{"compound": "stishovite (SiO2)", "method": "PBEsol", "B0 [GPa]": 291, "expt.": "bulk modulus = 302 GPa (stishovite (rutile type), single crystal, isothermal, pressure derivative 2.60)"}
{"compound": "Cd3F2Br4", "space_group": "I4/mmm", "method": "PET-MAD-S 1.6 (machine-learned potential)", "B0 [GPa]": 31}
{"compound": "rock salt SrTe", "space_group": "Fm-3m", "method": "PBE", "B0 [GPa]": 32, "expt.": "bulk modulus = 39.5 GPa (powder)"}
{"compound": "CdBa3F8", "space_group": "Pm-3m", "method": "PET-MAD-S 1.6 (machine-learned potential)", "B0 [GPa]": 67}
{"compound": "ordered AlSe0.75S0.25", "space_group": "P3m1", "method": "PET-MAD-S 1.6+D3(BJ) (machine-learned potential)", "B0 [GPa]": 31}
{"compound": "Fe", "space_group": "Fm-3m", "method": "PBEsol", "remark": "doubtful", "B0 [GPa]": 306, "expt.": "Fe (Im-3m): bulk modulus = 170 GPa (isothermal)"}
{"compound": "Al2Co", "space_group": "Fddd", "method": "PET-OMat-S (machine-learned potential)", "B0 [GPa]": 112}
{"compound": "Mg4Ta2S9", "space_group": "P-3c1", "method": "PBEsol", "B0 [GPa]": 75}